Calculated properties

DFT-PBEsol gives Y2Ga2Al3As7 (space group R3m) (on the lattice of In2Ga2Al3As7) a calculated lowest direct bandgap of 0.933 eV.
DFT (LDA) predicts that LaYCN2O2 (space group P3m1) (at 10 GPa) has a calculated band gap E_g of 3.66 eV.
r2SCAN+rVV10 gives monoclinic I6Sn2V (space group C2/m, monoclinic) a magnetization M of 0.33 μB/atom.
DFT-r2SCAN predicts that monoclinic La2O2Sr2Te3 (space group C2/m, monoclinic) has an E_f of -2.52 eV per atom.
r2SCAN+D3(BJ)-ATM predicts that rhombohedral Hf2NZn (space group R-3m, rhombohedral) (under biaxial strain of -1.2% in the (0001) plane) has a calculated band gap E_g of 0.00 eV.
HSE06+BSE predicts that tetragonal CdMg4S4Se (space group I-4m2, tetragonal) (under biaxial strain of -4.5% in the (110) plane) has a n at 589 nm including e–h interaction of 2.307.
DFT-PBEsol predicts that rhombohedral B2Ba2CaO6 (space group R-3m, rhombohedral) has an elastic tensor component C13 of 56.20 GPa, an elastic tensor component C33 of 83.52 GPa, an elastic tensor component C44 of 17.29 GPa, a Hill-averaged Poisson ratio of 0.382, a longitudinal sound speed in the polycrystalline material of 4.944 km s⁻¹ and a v_t (polycrystal) of 2.160 km s⁻¹.
rMS-RPBEl gives NbN (space group Pm-3m) (on the lattice of NbO) a density of states within about 0.2 eV of the Fermi energy of 0.801 states/eV per atom.
DFT-r2SCAN gives hexagonal HfInZr (space group P6_3/mmc, hexagonal) a volume per atom of 21.9 Å3/atom.
DFT-HSE06 gives CdB2SiO6 (space group R-3) a calculated band gap E_g of 6.11 eV.
PET-OMAD-S (machine-learned potential) predicts that WNi4 (space group I4/m) (+1.2% uniaxial strain along [110]) has a volume per atom of 11.3 Å3/atom. Measurements on unstrained WNi4 (I4/m) find a volume of 11.67 Å³/atom (diffraction).
DFT-PBEsol predicts that orthorhombic O4ScW (space group Cmmm, orthorhombic) has an a of 6.653 Å, a unit cell dimension b of 6.947 Å, a lattice parameter c of 2.984 Å, a crystal density of 7.049 g/cc and a mean nearest-neighbor separation of 1.969 Å.
PET-OMat-S (machine-learned potential) gives Na2Pb2Se3 (space group C2/m) a lowest zone-centre optic mode frequency (negative when imaginary) of 38.60 cm^-1.
r2SCAN+D4 predicts that SrMg2O3 (space group Immm) has a calculated band gap E_g of 4.13 eV.
PBEsol+SOC predicts that Ge7Sn9 (space group P3m1) (remark: doubtful: it includes the strain energy of another functional's geometry) has an E_f of 0.05 eV per atom.
vdW-DF3-opt2 predicts that AgIn2 (space group P63/mmc) has a volume per atom of 22.7 Å3/atom. Experiment gives AgIn2 (I4/mcm) a volume of 22.17 Å³/atom (diffraction).
DFT-HSE06 predicts that orthorhombic As3In4N (space group Amm2, orthorhombic) has a lowest zone-centre optic mode frequency (negative when imaginary) of 39.78 cm^-1.
DFT (LDA) predicts that tetragonal Al2InN4Sc (space group P-4m2, tetragonal) (at 15 GPa) has a volume per atom of 11.4 Å3/atom.
DFT-PBEsol gives Mg3Hf3Ir3InGa2 (space group Imm2) a B_0 of 152 GPa.
DFT-PBEsol gives tetragonal Cu2NaSe4V (space group P-42m, tetragonal) an E_f of -0.58 eV per atom.
DFT-HSE06 gives tetragonal CdKRbS2 (space group I-4m2, tetragonal) a calculated band gap E_g of 2.00 eV.
DFT-HSE06 gives monoclinic MgS2Te2Zn3 (space group C2, monoclinic) (uniaxially strained by +1.6% along [100]) a calculated band gap E_g of 2.62 eV.
TASK predicts that rhombohedral GeSc2Te4 (space group R-3m, rhombohedral) has a calculated band gap E_g of 1.19 eV.
PET-OMat-S (machine-learned potential) gives orthorhombic Ga2Ta3Zr (space group Fmm2, orthorhombic) (remark: without LO-TO splitting) an ω_max(Γ) of 279 cm^-1.